{"compound": "MgSnF6", "space_group": "Fm-3m", "method": "MS0", "V/N [Å3/atom]": 15}
{"compound": "TiTaAlN", "space_group": "P-6m2", "method": "MS-B86bl", "V/N [Å3/atom]": 14}
{"compound": "CuGeNO", "space_group": "Pmmn", "method": "r2SCAN", "V/N [Å3/atom]": 10}
{"compound": "Cd2HgSe3", "space_group": "Cc", "system": "-0.75% (001) biaxial strain", "method": "r2SCAN", "V/N [Å3/atom]": 29}
{"compound": "ScNb2Mn3", "space_group": "P4/mmm", "system": "at 8 GPa", "method": "PBEsol", "V/N [Å3/atom]": 14}
{"compound": "AuCuHgSnS4", "space_group": "I-4", "method": "MACE-MPA-0 (machine-learned potential)", "V/N [Å3/atom]": 23}
{"compound": "Ga7As6Bi", "space_group": "I-4m2", "method": "r2SCAN", "V/N [Å3/atom]": 24}
{"compound": "Ta2TiW3", "space_group": "Cmmm", "method": "SOGGA11", "V/N [Å3/atom]": 17}
{"compound": "B5Bi2As2Sb", "space_group": "R3m", "method": "PBEsol", "V/N [Å3/atom]": 17}
{"compound": "ordered Sn0.5Ge2.5C", "space_group": "Cmm2", "system": "external pressure of 8 GPa", "method": "GFN1-xTB (tight binding)", "remark": "doubtful: it relaxed to a cell whose proportions differ from the given one's by over 8%", "V/N [Å3/atom]": 16}
{"compound": "Cu3Au3Ga2", "space_group": "Fmmm", "method": "HSE06", "remark": "doubtful: it relaxed to a cell whose proportions differ from the given one's by over 8%", "V/N [Å3/atom]": 15}
{"compound": "Ag2CuSnS4", "space_group": "I-4", "method": "r2SCAN", "V/N [Å3/atom]": 22}
{"compound": "Zn4TaNbN6", "space_group": "C2", "method": "HSE06", "V/N [Å3/atom]": 12}
{"compound": "Cs2SbOF5", "space_group": "I4mm", "method": "LDA", "V/N [Å3/atom]": 20}
{"compound": "rock-salt BaTe", "space_group": "Fm-3m", "method": "rev-vdW-DF2", "V/N [Å3/atom]": 43, "experiment": "volume 42.62 Å³/atom (diffraction)"}
{"compound": "kesterite Cu2ZnSnSe4", "space_group": "I-4", "method": "r2SCAN+D3(BJ)", "V/N [Å3/atom]": 23, "experiment": "Cu2ZnSnSe4 (I-42m): volume 22.93 Å³/atom (diffraction)"}
{"compound": "Ga2Sc2AlN5", "space_group": "R3m", "system": "at 3 GPa", "method": "PET-OMat-S (machine-learned potential)", "V/N [Å3/atom]": 10}
{"compound": "L21 Co2MnGa", "system": "+3% [111] uniaxial strain", "method": "MS-PBEl", "V/N [Å3/atom]": 12}
{"compound": "Pt2Mo-type VNi2", "space_group": "Immm", "system": "-0.8% (001) biaxial strain", "method": "PBEsol", "V/N [Å3/atom]": 11, "experiment": "unstrained VNi2 (Immm): volume 11.57 Å³/atom (diffraction)"}
{"compound": "WMoSn", "space_group": "I4/mmm", "system": "-0.5% (001) biaxial strain", "method": "r2SCAN", "V/N [Å3/atom]": 19}
{"compound": "Nb2ZnC", "space_group": "P63/mmc", "method": "PET-OMat-S (machine-learned potential)", "V/N [Å3/atom]": 15}
{"compound": "HgHfCl6", "space_group": "R-3", "system": "+4.5% [0001] uniaxial strain", "method": "r2SCAN", "V/N [Å3/atom]": 26}
{"compound": "Ba3Lu2O7", "space_group": "I4/mmm", "system": "external pressure of 3 GPa", "method": "SG4", "V/N [Å3/atom]": 16}
{"compound": "delafossite YCuO2", "space_group": "R-3m", "system": "-2% [11-20] uniaxial strain", "method": "r2SCAN+D3(BJ)", "V/N [Å3/atom]": 15}